Computed values

Calculations on AgCrO2 in C2/m with DFT (r2SCAN) yield a mean atomic volume of 11.9 Å³/atom. Experimentally, AgCrO2 (R-3m) has a volume of 11.90 Å³/atom (diffraction). Calculations on Hf2CN in R-3m (+1.5% uniaxial strain along [0001]) with revPBE yield a DOS within ~0.2 eV of EF of 0.226 states/eV per atom.